La1 Na1 Te2 in R3̄m was studied in PET-OMat-S+D3(BJ) (machine-learned potential) (remark: without LO-TO splitting), where its top zone-centre optical mode equals 161 1/cm.

Fe1 La1 O6 Sr2 in Fm3̄m was studied in vdW-DF2 (remark: not the ground state; without LO-TO splitting), where its top zone-centre optical mode equals 707 1/cm.

Within HSEsol, Ca2 F2 S1 in P3̄m1 (+4.5% [0001]/[11̄00] shear strain) (remark: without LO-TO splitting) is found to have a top zone-centre optical mode of 340 1/cm.

Within r²SCAN, Al1 N1 in F4̄3m (+1.2% [001]/[110] shear strain) (remark: without LO-TO splitting) is found to have a top zone-centre optical mode of 669 1/cm. Measurements on Al1 N1 (F-43m) find a highest zone-centre phonon of 646 cm⁻¹ (film, infrared spectroscopic ellipsometry).

Within GGA-PBEsol, La1 O6 Ra2 Sb1 in R3̄ (-1.5% [112̄0] uniaxial strain) (remark: without LO-TO splitting) is found to have a top zone-centre optical mode of 707 1/cm.

Within HISS, Pd2 Sc3 Zn1 in P4/mmm (remark: without LO-TO splitting) is found to have a top zone-centre optical mode of 278 1/cm.

MgPt6Ag in Fm-3m was studied in PET-OMAD-S (machine-learned potential) (remark: without LO-TO splitting), where its top zone-centre optical mode equals 275 1/cm.

SrSi2-type BaSi₂ (+1.5% uniaxial deformation along [001], cell otherwise fixed) was studied in HSE06 (remark: without LO-TO splitting), where its top zone-centre optical mode equals 359 1/cm. Measurements on BaSi2 (orthorhombic, Pnma) find a highest zone-centre phonon of 486 cm⁻¹ (film, Raman microscopy).

Within r²SCAN, Ca3Sc2O6 in I4/mmm (at 6 GPa) (remark: without LO-TO splitting) is found to have a top zone-centre optical mode of 752 1/cm.

Within rev-vdW-DF2, Sr4GeTeI2 in P2/m (remark: without LO-TO splitting) is found to have a top zone-centre optical mode of 161 1/cm.

Within r²SCAN, KMg4SbBi2 in P4/mmm (+2.4% uniaxial strain along [001], other dimensions held) (remark: without LO-TO splitting) is found to have a top zone-centre optical mode of 266 1/cm.

Within r²SCAN, Al3 Ni1 Ta2 in R3̄m (remark: without LO-TO splitting) is found to have a top zone-centre optical mode of 559 1/cm.

Within HISS, Al1 Ge1 Sr1 Zn2 in I4mm (remark: without LO-TO splitting) is found to have a top zone-centre optical mode of 329 1/cm.

Within r²SCAN, SnPtO4 in I41md (remark: without LO-TO splitting) is found to have a top zone-centre optical mode of 788 1/cm.

In1 Pd3 Sr2 in R3̄m (constrained to the Ca₂Pd₃In lattice) was studied in HSEsol (remark: without LO-TO splitting), where its top zone-centre optical mode equals 249 1/cm.

Hf2ZnIn in P4/mmm was studied in PET-MAD-S 1.6 (machine-learned potential) (remark: without LO-TO splitting), where its top zone-centre optical mode equals 186 1/cm.

Within HSE06, Ag1 Cd1 Cu1 Se4 Si1 in I4̄ (+2.4% [110] uniaxial strain) (remark: without LO-TO splitting) is found to have a top zone-centre optical mode of 409 1/cm.

Within GGA-PBEsol, thortveitite-type Sc₂Si₂O₇ (-0.5% [001] uniaxial strain) (remark: without LO-TO splitting) is found to have a top zone-centre optical mode of 1131 1/cm.

Within AM05, Li1 O1 in P4₂/mnm (+1.6% uniaxial deformation along [100], cell otherwise fixed) (remark: without LO-TO splitting) is found to have a top zone-centre optical mode of 862 1/cm. In the lab, unstrained Li1 O1 (P63/mmc) shows a highest zone-centre phonon of 790 cm⁻¹ (powder, Raman).

Pb2 Se3 Te1 Zn2 in R3m was studied in LDA (remark: without LO-TO splitting), where its top zone-centre optical mode equals 218 1/cm.

C2 Ge1 Si1 in P4̄m2 (+1.2% biaxial strain parallel to (001)) was studied in r²SCAN (remark: without LO-TO splitting), where its top zone-centre optical mode equals 775 1/cm.

Within r²SCAN, Ba1 Hf1 N2 in P4/nmm (remark: without LO-TO splitting) is found to have a top zone-centre optical mode of 724 1/cm.

I4 Rb1 S1 Ta1 in C2 was studied in rVV10 (remark: without LO-TO splitting), where its top zone-centre optical mode equals 428 1/cm.

Within GGA-PBEsol, Ba1 Ca1 Cu1 Ge1 in R3m (remark: without LO-TO splitting) is found to have a top zone-centre optical mode of 203 1/cm.

Within GGA-PBEsol, Bi2 Cd1 Hf1 O6 in R3 (constrained to the MgBi₂HfO₆ lattice) (remark: without LO-TO splitting) is found to have a top zone-centre optical mode of 695 1/cm.

Cu4 In1 Nb1 in F4̄3m was studied in r²SCAN (remark: without LO-TO splitting), where its top zone-centre optical mode equals 319 1/cm.

S1 Te1 Ti1 in P3̄m1 was studied in LDA (remark: without LO-TO splitting), where its top zone-centre optical mode equals 365 1/cm.

Within GGA-PBEsol, Hf5Cd in P4/mmm (-1% uniaxial strain along [100]) (remark: without LO-TO splitting) is found to have a top zone-centre optical mode of 143 1/cm.

Fe1 Ge2 in P4₂/mnm was studied in r²SCAN (remark: without LO-TO splitting), where its top zone-centre optical mode equals 356 1/cm.

Mg1 Se5 Sn4 in C2/m was studied in SevenNet-l3i5 (machine-learned potential) (remark: without LO-TO splitting), where its top zone-centre optical mode equals 188 1/cm.

Cs4AuHCl2 in P2/m (+1.5% uniaxial strain along [010], other dimensions held) was studied in PET-MAD-S 1.6 (machine-learned potential) (remark: without LO-TO splitting), where its top zone-centre optical mode equals 416 1/cm.

Within GGA-PBEsol, Cu2 F6 Sr1 in P3̄1m (constrained to the SrNi₂F₆ lattice) (remark: without LO-TO splitting) is found to have a top zone-centre optical mode of 435 1/cm.